DFT results

crystal  symmetry  system  measured  method  remark  result
Fe7Co  Pmmm, no. 47  -  -  rVV10  -  electronic density of states near the Fermi level (within about 0.2 eV) 0.857 states/eV per atom; spin polarization P close to the Fermi level 33.13 %; largest on-site spin moment 2.564 μB; E_MCA (positive: easy axis, negative: easy plane) -0.002 meV/atom; magnetocrystalline anisotropy energy per unit volume (positive values favor an easy axis) -0.035 MJ/m³; orbital moment of the most magnetic element 0.056 μB
Nb2Sn3S10  C2/m, no. 12  shear strain of +3% between the [010] and [100] directions  -  r²SCAN+rVV10+SOC  doubtful: the cells may differ in a second way, such as a distortion that only some of them made, so their differences needn't come from the stated change  calculated Eg 0.5 eV
NdCuGa3  I4mm, no. 107  -  -  rMS-RPBEl  -  net magnetic moment μ 0.7 Bohr magnetons per atom
Pd12AuIn3  P4/mmm, no. 123  -  -  PET-OMat-S (machine-learned potential)  -  K0 144 GPa
TaP  I4_1md, no. 109  uniaxial strain ∥ [001]: -1%  unstrained TaP (I41md): band gap = 0 eV (metallic, no gap)  DFT (LDA)  -  calculated Eg 0.0 eV
ScGaAl2N4  P1  -  -  AM05  -  calculated Eg 3.3 eV
Fe2Co3PdNi2  Cmmm, no. 65  -  -  MS0  -  electronic density of states near the Fermi level (within about 0.2 eV) 0.391 states/eV per atom; spin polarization P close to the Fermi level -30.88 %; largest on-site spin moment 2.990 μB
LiPbCoH6  P3m1, no. 156  -  -  DFT (LDA)  -  effective mass of electrons 1.10 m_e